Simulation summary

PBE0@PBE run on AlGaIn₂O₆ (space group P-6m2) finished: calculated band gap = 4.18 eV
r2SCAN meta-GGA run on zincblende ScN finished: calculated smallest valence-to-conduction band gap at the same k-point = 2.863 eV; vs lab value: ScN (rock-salt, Fm-3m): smallest direct gap 2.1 eV
DFT (PBEsol) run on ZnMgTe₂ (space group Cm) (remark: doubtful: it includes the strain energy of another functional's geometry) finished: total energy minus that of the Cm configuration in which 58% of pairs are unlike = 8.026 meV/atom
MACE-MPA-0 (machine-learned potential) run on Pb3TiZr2O9 (space group Cmmm) (remark: without LO-TO splitting) finished: highest-frequency Γ mode without LO–TO splitting = 793 cm⁻¹
DFT (PBE) run on NiRuGeSi (space group P2₁/m) finished: mean density of states in a window of roughly ±0.2 eV centred on EF = 0.345 states/eV per atom
PBE+D3(BJ) run on Cr4SeTe3 (space group P4mm) (remark: not the ground state) finished: mass density = 6.871 g/cm³, nearest-neighbor distance averaged over all atoms = 2.512 Å, a-axis lattice constant = 3.569 Å, lattice constant c = 12.71 Å, mean distance between the chromium site and the 8 closest atoms = 2.536 Å
r2SCAN+rVV10 run on α-SnO, under biaxial strain of +3.6% in the (001) plane (remark: without LO-TO splitting) finished: highest-frequency Γ mode without LO–TO splitting = 415 cm⁻¹
DFT (PBE) run on t-Te, under biaxial strain of +1% in the (0001) plane finished: V/N = 35.5 Å3/atom; vs lab value: unstrained Te (P3221): volume 33.77 Å³/atom (diffraction)
SevenNet-l3i5 (machine-learned potential) run on GaSc₃N₄ (space group P-6m2) finished: V/N = 13.0 Å3/atom
HSEsol run on GeSc₂TiO₆ (space group R3), under biaxial strain of +2% in the (0001) plane finished: calculated smallest valence-to-conduction band gap at the same k-point = 2.852 eV
r2SCAN meta-GGA run on chalcopyrite MgSiN₂, -1.6% [001] uniaxial strain finished: V/N = 10.5 Å3/atom
DFT (PBEsol) run on Y₂LiNaSe₄ (space group Cm), keeping the NaLiY₂S₄ lattice finished: conduction-band effective mass = 0.36 m₀
DFT (PBEsol) run on ZnCdO₂ (space group P3m1), -1% [0001] uniaxial strain finished: V/N = 13.9 Å3/atom
WC run on MoC2 (space group P6222) finished: mean density of states in a window of roughly ±0.2 eV centred on EF = 0.342 states/eV per atom
r2SCAN meta-GGA run on Zn₅S₄Se (space group I-4m2), under biaxial strain of +1.2% in the (001) plane finished: conduction-band effective mass = 0.18 m₀
DFT (PBEsol) run on SnGeSi₂O₈ (space group P3), at 2 gigapascals finished: calculated band gap = 2.99 eV
DFT-LDA run on TiZrBa₂O₆ (space group P4/mmm) finished: calculated smallest valence-to-conduction band gap at the same k-point = 2.376 eV
SCAN run on VWHfC₂ (space group R3m) finished: calculated band gap = 0.00 eV
DFT (PBE) run on Fe₆TiGe₆ (space group P6/mmm) finished: calculated E_CBM − E_VBM over the mesh k-points only (may exceed the true Eg, taken as 0 if below 0.1 eV) = 0.00 eV
r2SCAN+rVV10 run on NiPSe3 (space group R3), +1.5% biaxial strain in the (0001) plane, other dimensions held finished: nearest-neighbor distance averaged over all atoms = 2.281 Å, shortest Ni–neighbor distance in the first coordination shell = 2.576 Å, largest Ni–ligand distance in the first coordination shell = 2.576 Å
PBE+SOC run on AgAu (space group Pm-3m) (remark: doubtful: it includes the strain energy of another functional's geometry) finished: enthalpy of formation = -0.01 eV atom⁻¹; vs lab value: Ag0.5Au0.5 (alloy, Fm-3m): formation enthalpy -0.95 kcal/mol, or -0.0412 eV/atom (solid solution)
DFT (PBE) run on Mo₃WSSe₇, atomically thin sheet, both in-plane lattice constants changed by +2% (remark: doubtful) finished: ionization energy = 5.48 eV
PET-OMat-S (machine-learned potential) run on hcp Li finished: V/N = 20.1 Å3/atom; vs lab value: volume 21.34 Å³/atom (78 K, diffraction)
MACE-MPA-0 (machine-learned potential) run on GeSiO4 (space group P21) finished: V/N = 15.9 Å3/atom
rev-vdW-DF2 run on SnWS₄ (space group P3m1) finished: enthalpy of formation = -0.49 eV atom⁻¹
r2SCAN+rVV10 run on LaOBiTe₂ (space group P4/nmm) finished: frequency of the lowest Γ-point optical mode (negative values denote imaginary frequencies) = 20.03 cm⁻¹
DFT (PBEsol) run on Al₃GaAsSb₃ (space group Cm), under biaxial strain of -2% in the (100) plane finished: reciprocal of the direction-averaged inverse hole effective mass = 0.151 m₀, strain-induced change in total energy = 8.872 meV/atom, mean in-plane stress σ∥ (positive = tensile) = -2.623 GPa
DFT (PBE) run on LaAsTe₃ (space group P2₁/m), +3% [100] uniaxial strain finished: strain-induced change in total energy = 6.919 meV/atom, stress along the uniaxial loading direction (positive for tension) = 2.280 GPa
DFT (PBEsol) run on face-centered cubic Pb finished: V/N = 30.0 Å3/atom; vs lab value: volume 30.32 Å³/atom (diffraction)
BLYP run on ScLaO₃ (space group I4/mcm) finished: reciprocal of the direction-averaged inverse hole effective mass = 0.819 m₀
PBE0@PBE run on ZnMg₇O₈ (space group P2/m), at 4.5 gigapascals finished: calculated band gap = 6.44 eV
DFT (PBEsol) run on ZrPbO₃ (space group Amm2) finished: V/N = 14.5 Å3/atom; vs lab value: volume 14.36 Å³/atom (diffraction)